First-principles data

| Compound | Space group | Case | observed | Theory | Remark | Result |
|---|---|---|---|---|---|---|
| ReAuGa2 | Pmma | - | - | r²SCAN | doubtful: it relaxed to a cell whose proportions differ from the given one's by over 8% | density of states within about 0.4 eV of the Fermi energy 0.473 states/eV per atom |
| ordered Ba0.5Sr0.5NiSn | P2_1/m | 2 + 2 superlattice | - | r²SCAN | - | density of states within about 0.4 eV of the Fermi energy 0.538 states/eV per atom |
| Ti2Ni2SiGe | Pmc21 | 4 + 4 superlattice | - | PET-OMat-S (machine-learned potential) | - | formation enthalpy -0.74 eV/atom |
| NiPt2Ta | I4/mmm | - | - | GGA-PBEsol | - | formation enthalpy -0.68 eV/atom |
| CrSCl | - | free-standing 2D crystal, two layers, parallel, Cl over Cr | - | HSE | doubtful | electron affinity 5.53 eV |
| RuAlMo4N2 | P-6m2 | 1 + 1 superlattice | - | AM05 | - | density of states within about 0.4 eV of the Fermi energy 0.684 states/eV per atom |
| zinc-blende GaBi | F-43m | - | - | r²SCAN | - | density 7.220 g cm⁻³; mean nearest-neighbour distance 2.751 Å; lattice constant a 6.353 Å; average bond length from Bi to its 4 closest atoms 2.751 Å |
| orthorhombic NiSi | Pnma | - | volume = 12.09 Å³/atom (diffraction) | GGA-PBEsol | - | atomic volume 11.8 Å³ per atom |
| TaWRu4In2 | R-3m | 2 + 2 superlattice | - | PET-OMat-S (machine-learned potential) | - | formation enthalpy -0.08 eV/atom |
| TaN | P-62m | - | TaN (phase not stated): formation enthalpy = -251 kJ/mol (single crystal, 298 K) | SevenNet-0 (machine-learned potential) | - | formation enthalpy -0.99 eV/atom |
| NiPtZn6 | P4/mmm | 1 + 1 superlattice | - | GGA-PBEsol | - | reflectance R at λ = 589 nm 60.05 %; refractive index n (λ = 589 nm) 3.274; optical constant k at λ = 589 nm 3.810; optical constant k at λ = 193 nm 2.023 |
| Ir2Ti2Gd | I4/mmm | - | - | HSE | - | calculated band-gap energy 0.00 eV |
| VTiB2 | Amm2 | 1 + 1 superlattice | - | r2SCAN+rVV10 | - | calculated band-gap energy 0.00 eV |
| L12 Pt3Ti | - | - | - | MS-B86bl | doubtful: it includes the strain energy of another functional's geometry | formation enthalpy -0.94 eV/atom |
| YCrO4 | I41/amd | - | volume = 13.17 Å³/atom (diffraction) | r²SCAN | - | atomic volume 13.3 Å³ per atom |
| CeSrN2 | R-3m | - | - | HSE | - | calculated band-gap energy 2.06 eV |
| ordered Ga0.5Al0.5Se0.5S0.5 | - | free-standing 2D crystal, two layers, turned 180°, Se over S | - | HISS | doubtful | VBM depth below vacuum 5.72 eV |
| In4NiCuAg2 | P-6m2 | 1 + 1 superlattice | - | r²SCAN | - | density of states within about 0.4 eV of the Fermi energy 0.398 states/eV per atom |
| Cd3Zn3Se2Te4 | Pm | - | - | GGA-PBEsol | - | atomic volume 28.9 Å³ per atom |
| BaCu2O2 | I41/amd | - | - | Hartree-Fock | - | calculated band-gap energy 10.28 eV |
| ordered Hf0.5Zr0.5NiAuAl | P-3m1 | 2 + 2 superlattice | - | PET-OMat-S (machine-learned potential) | - | formation enthalpy -0.60 eV/atom |
| GaZnTi | P6_3/mmc | - | - | WC | - | density of states within about 0.4 eV of the Fermi energy 0.487 states/eV per atom |
| Ni2CaGeSi | P4/nmm | - | - | GGA-PBEsol | - | formation enthalpy -0.62 eV/atom |
| Ni3CoMo | Cm | - | - | GGA-PBEsol | - | density 9.827 g cm⁻³; mean nearest-neighbour distance 2.476 Å; lattice constant a 7.943 Å; cell length b 3.514 Å; cell length c 5.609 Å; lattice parameter β (conventional cell) 134.4 degrees |
| Pd2V5Nb5 | Pmmm | 1 + 1 superlattice | - | WC | - | density of states within about 0.4 eV of the Fermi energy 1.188 states/eV per atom |
| PtIr3Ba2 | R-3m | - | - | r2SCAN+SOC | - | density of states within about 0.4 eV of the Fermi energy 0.750 states/eV per atom |
| CdSiAsP | P-4 | 2 + 2 superlattice | - | CAM-B3LYP | - | calculated band-gap energy 4.49 eV |
| AuLiS | Cmcm | - | - | rSCAN | doubtful: it includes the strain energy of another functional's geometry | formation enthalpy -0.76 eV/atom |
| Sn2Ir2Mg | Pmmn | - | - | revTPSS | doubtful: it includes the strain energy of another functional's geometry | formation enthalpy -0.34 eV/atom |
| Nb2SiB | P63/mmc | - | - | RPA@r2SCAN | - | formation enthalpy -0.56 eV/atom |
| ordered ZnSe0.5S0.5 | P4/mmm | 3 + 3 superlattice | - | r²SCAN | - | atomic volume 17.5 Å³ per atom |
| PtAg3 | Pm-3m | - | - | RPA@r2SCAN | - | formation enthalpy 0.00 eV/atom |